Calculated properties

- RbAg2FeV2O8 (space group No. 147): r²SCAN+U V/N 13.7 Å³/atom
- NiPd6Tl (space group No. 123): r2SCAN formation energy -0.08 eV per atom
- LiCa2AlGe2 (space group No. 156): r2SCAN D_calc 3.35 g/cm^3, crystal binding energy relative to isolated atoms 3.39 eV per atom, electronic density of states at the Fermi level N(EF) 0.11 per eV per atom
- YPtIn (space group No. 189), without spin polarization: r2SCAN computed energy band gap 0.00 eV; vs measured: YPtIn (P-62m): band gap 0 eV (a metal, no gap)
- Ba2PbWO6 (space group R-3): HSEsol computed Eg (direct) 2.91 eV, D_calc 8.08 g/cm^3, energy relative to competing phases 70 meV per atom
- OsSbS (space group P21/c): G0W0 with spin-orbit coupling computed energy band gap 1.50 eV; vs measured: band gap 1.2 eV (powder, 300 K, handbook value)
- Rb2SbBrCl4 (space group No. 8): HSE06 computed Eg (direct) 4.18 eV
- Na5Ag3F8 (space group No. 166): r2SCAN D_calc 4.64 g/cm^3, energy relative to competing phases 18 meV per atom, crystal binding energy relative to isolated atoms 3.58 eV per atom
- Na2CrNbO4 (space group No. 194): r2SCAN D_calc 5.04 g/cm^3, energy relative to competing phases 0 meV per atom, crystal binding energy relative to isolated atoms 5.31 eV per atom
- KCuTe (space group No. 63): PBE formation energy -0.50 eV per atom
- Ta2FePtSn2 (space group No. 115): r2SCAN net magnetization 0.00 μB/atom
- Be(BF4)F (space group Cmc21): DD-r²SCANH offset of the lowest direct gap above the band gap computed with DD-r²SCANH 0.00 eV
- CrReF7 (space group I4mm): r²SCAN+U formation energy -2.47 eV per atom
- La2Pt (space group No. 14): r2SCAN G 13 GPa, Young modulus 37 GPa
- KCa(CO3)F (space group P-6m2): HSE06 computed Eg (direct) 6.17 eV
- NaBiO2 (space group No. 15): DD-r²SCANH with spin-orbit coupling computed energy band gap 2.80 eV
- Ag2Fe2SeS3 (space group P21), transition: Néel: r²SCAN fit to orders Curie-Weiss temperature from energy mapping -2285 K, width of the magnon spectrum from mapping the energies of magnetic orders onto a spin model 192 meV, magnon velocity from energy mapping 63.3 km/s
- HgCdZn2Te4 (space group No. 82): r²SCAN+rVV10 D_calc 6.35 g/cm^3, energy relative to competing phases 4 meV per atom, crystal binding energy relative to isolated atoms 2.36 eV per atom
- cubic perovskite potassium manganese fluoride (space group No. 221): r²SCAN+U fit to orders, Monte Carlo T_N (fit to magnetic configurations) 88 K; vs measured: Néel temperature 88.3 K (single crystal, magnetic torsion)
- defect chalcopyrite zinc thiogallate: vdW-DF3-opt2 D_calc 3.81 g/cm^3, energy relative to competing phases -32 meV per atom; vs measured: density 3.8 g/cm³ (thiogallate)
- Sr2LuBiO6 (space group P21/c): r2SCAN V/N 14.5 Å³/atom
- Ba13Ni2Zn4 (space group No. 71): r2SCAN D_calc 4.06 g/cm^3, crystal binding energy relative to isolated atoms 2.22 eV per atom, electronic density of states at the Fermi level N(EF) 0.68 per eV per atom
- YIr4B4 (space group No. 137): PBE net magnetization 0.00 μB/atom
- TlAlAs2O6 (space group P312): r2SCAN ion-clamped dielectric constant (r²SCAN) 3.68
- LiCo2O4 (space group Imma), element: Li: r²SCAN+U average Li binding energy 5.12 eV per atom, mean deinsertion voltage from the starting composition to the Li-free host 5.12 V, Li-induced volumetric strain with respect to the empty framework 3.1 %, energy above competing phases after complete Li removal 242 meV per atom, voltage averaged over the extraction of all lithium 5.12 V
- rubidium lead fluoride (space group No. 148): r2SCAN V/N 21.1 Å³/atom
- NaBaF3 (space group No. 167): the learned potential PET-MAD, at its own relaxed structure and not DFT's volume V after geometry optimisation with a machine-learned force field 15.40 Å³/atom, E_f (MLIP energies, MLIP-relaxed geometries) -3.667 eV per atom, ML-potential decomposition energy (negative if stable, all structures relaxed with the same potential) 48 meV per atom
- Ba2Ni3 (space group P-3m1): PBE net magnetization 0.00 μB/atom
- CsCuUTe3 (space group No. 63): HSE06 computed Eg (direct) 1.76 eV
- CsMn2AsPo (space group No. 63): r²SCAN+rVV10 formation energy -0.67 eV per atom
- OsGe4P4 (space group P1): r2SCAN D_calc 6.14 g/cm^3, energy relative to competing phases 44 meV per atom, crystal binding energy relative to isolated atoms 4.35 eV per atom
- Mn3MoO6 (space group No. 146): r²SCAN+U (remark: the magnetic order is undecided) net magnetization 0.50 μB/atom